Computed values

Compound & Symmetry & Functional & Remark & Result & experiment \\
\hline
(021) Cu2MnS3 surface & Fdd2 & r²SCAN & - & surface energy 0.55 J/m² & - \\
Ag2CdGeTe3Se & Cm & r²SCAN & - & electron-phonon coupling strength calculated with r2SCAN at a hole concentration of 0.05 per atom 0.239; logarithmic average frequency of the Eliashberg function α²F(ω) from r2SCAN with 0.05 doped holes per atom 6.0 meV; anisotropic T_c at a doping of 0.05 holes per atom (r2SCAN) 0.0 K; superconducting critical temperature T_c at a hole concentration of 0.05 per atom in r2SCAN 0.0 K & - \\
La2Si3O9 & P-1 & r2SCAN0 & - & cell volume per atom 15.2 Å^3/atom & - \\
ScNiB4 & Pbam & r²SCAN & - & total magnetic moment per atom 0.00 μB per atom & - \\
La4HfN5 & C2/m & r²SCAN & - & modulus of elasticity in shear 78 GPa; Young's modulus 194 GPa & - \\
La2Te & Pnma & r²SCAN & - & cell volume per atom 36.0 Å^3/atom & - \\
PrScGe & I4/mmm & r²SCAN & 4f moments left out & maximum on-site magnetic moment 0.26 μB; saturation magnetization 0.15 T; magnitude of the spin polarization at the Fermi level 52 %; lowest energy among non-FM spin configurations, referenced to FM 14 meV per magnetic atom & saturation moment per atom 0.7833 μB (polycrystal, 2 K, magnetization) \\
ZnGaAsS & R3m & HSE06+D3 & - & E_f -0.65 eV atom⁻¹ & - \\
A-site-ordered perovskite YbCu3Mn4O12 & - & r2SCAN+U & - & total magnetic moment per atom 0.55 μB per atom & - \\
lithium calcium germanate & I-42m & HSE06 & without LO-TO splitting & highest Γ-point phonon frequency 745 1/cm & - \\
Ba2CuGeSi2 & Fmmm & r2SCAN+rVV10 & - & total magnetic moment per atom 0.00 μB per atom & - \\
hexagonal InGaO3 & P63/mmc & B3LYP & - & cell volume per atom 11.8 Å^3/atom & volume 11.42 Å³/atom (diffraction) \\
NaAcS2 & I41/amd & Boltzmann equation in r2SCAN & - & mode-averaged phonon linewidth normalized by frequency at 300 K with the r2SCAN meta-GGA 9.7 % & - \\
Ca3MoO6 & P21/c & HSEsol & - & calculated smallest direct gap 4.13 eV; calculated E_g^SOC 3.90 eV; ρ 4.17 g/cm³; energy above the lowest-energy combination of other phases 13 meV per atom & - \\
Re17Fe12 & I-43m & r²SCAN & - & E_f 0.08 eV atom⁻¹ & - \\
Nd2Pd2Ag & P4/mbm & r²SCAN & 4f levels left out & calculated bandgap energy 0.00 eV & - \\
Ca4CdIn3 & I4/mmm & r²SCAN & - & ρ 4.55 g/cm³; energy above the lowest-energy combination of other phases 3 meV per atom; crystal binding energy relative to isolated atoms 2.61 eV atom⁻¹; D(E_F) 0.50 per eV per atom & - \\
AgGaTeSe & Cc & r2SCAN+rVV10 & - & largest principal value of the r2SCAN BTE lattice thermal conductivity tensor at 300 K 1.00 W/m-K & - \\
AgPN2 & I-42d & Boltzmann equation in r2SCAN & - & relative coherence contribution to the lattice thermal conductivity at 300 K (BTE, r2SCAN) 2.36 %; max-to-min anisotropy ratio of the phonon thermal conductivity at 300 K from r²SCAN BTE calculations 1.03; lattice thermal conductivity along the least conductive direction at 300 K (r2SCAN) 14.7 W/m-K; r2SCAN Boltzmann-equation mean phonon linewidth relative to frequency at 300 K 1.55 %; lattice thermal conductivity (κ_xx + κ_yy + κ_zz)/3 at 300 K (r2SCAN, BTE) 14.91 W/m-K & - \\
TlNbB2O6 & Pna21 & Boltzmann equation in the hybrid HSE06 & - & average frequency-normalised phonon broadening at 300 K at the HSE06 level 9.4 % & - \\
(20-1) monoclinic dirubidium molybdate surface & - & r²SCAN & - & surface energy 0.22 J/m² & - \\
gallium mononitride & - & Boltzmann equation in r2SCAN & - & relative coherence contribution to the lattice thermal conductivity at 300 K (BTE, r2SCAN) 0.02 %; max-to-min anisotropy ratio of the phonon thermal conductivity at 300 K from r²SCAN BTE calculations 1.01; κ_lat along the lowest-conductivity axis (T = 300 K, BTE, r²SCAN) 229.82 W/m-K; r2SCAN Boltzmann-equation mean phonon linewidth relative to frequency at 300 K 0.17 %; r²SCAN-calculated mean κ_ph at 300 K 230.7 W/m-K & thermal conductivity 210 W/(m K) (300 K) \\
ordered MgSe0.8S0.2 & Cmc21 & HSE06 & - & calculated bandgap energy 3.73 eV & - \\
Ti4NbIn3 & I4/mmm & G₀W₀@r2SCAN & - & hot-electron lifetime at 2 eV (G0W0) 3.16 fs; hot-electron inelastic mean free path at 2 eV calculated with G0W0 0.7 nm; hot-electron inelastic mean free path at 5 eV calculated with G0W0 0.4 nm; τ_h at 2 eV (G₀W₀) 3.8 fs; hot-hole inelastic mean free path λ_h at 2 eV from one-shot GW 1.2 nm & - \\
Y2CuSn6 & Cmmm & the Boltzmann equation for a metal (on r2SCAN's electron-phonon coupling, with PBEsol's spin-orbit correction) & - & electron mean free path λ at 300 K (r2SCAN, with any SOC correction) 11.7 nm; r2SCAN electron-phonon resistivity at 300 K, SOC-corrected where applicable 20.97 μΩ-cm; line resistivity at 8 nm linewidth and 300 K (square cross-section, r2SCAN with any spin-orbit coupling correction) 32.7 μΩ-cm; electron transport relaxation time τ_tr at 300 K (Drude model, r2SCAN, incl. any SOC correction) 13.0 fs; resistivity anisotropy ρ_max/ρ_min 3.69; e-ph-limited resistivity at 300 K, minimised over current direction 13.85 μΩ-cm & - \\
Tl2ZnSnS4 & I-42m & r2SCAN+rVV10 & - & ρ 6.16 g/cm³; energy above the lowest-energy combination of other phases 30 meV per atom; crystal binding energy relative to isolated atoms 3.37 eV atom⁻¹ & - \\
CuV2(PO4)3 & R-3c & r2SCAN+U & - & maximum on-site magnetic moment 0.88 μB; saturation magnetization 0.00 T; lowest energy among non-FM spin configurations, referenced to FM -2 meV per magnetic atom & - \\
BiIrTe & P213 & strained cells' levels (r2SCAN, without spin-orbit coupling) & - & deformation potential Ξ of the conduction band 3.8 eV & - \\
ZrNbP & Pnma & r2SCAN, from the optical spectrum & - & plasma frequency ω_p of the free electrons 3.28 eV & - \\
NbO(AsO4) & Pnma & time-dependent r2SCAN & - & energy of the dominant peak in the electron energy-loss spectrum from time-dependent DFT 21.5 eV & - \\
Bi3InSe6 & R3m & AMSET without the carriers' screening of phonons (r2SCAN's bands fitted to HSE06's, with spin-orbit coupling) & - & p-type carrier mobility at 900 K computed with AMSET 8 cm²/Vs; peak thermoelectric power factor (PF) for holes calculated with AMSET at 900 K 5.9 μW/(cm K²); AMSET thermopower at 900 K for 10¹⁹ cm⁻³ hole doping 92 μV K⁻¹; ZT_max (p-type, T = 900 K, κ_ph assumed) 0.27; AMSET hole mobility along the second-best axis at 900 K 10 cm²/Vs; intrinsic hole–polar-phonon scattering rate at 900 K 251.3 per ps & - \\
perovskite lanthanum tungsten nitride & - & HSE06 & - & calculated bandgap energy 1.95 eV & band gap 1.2 eV (powder) \\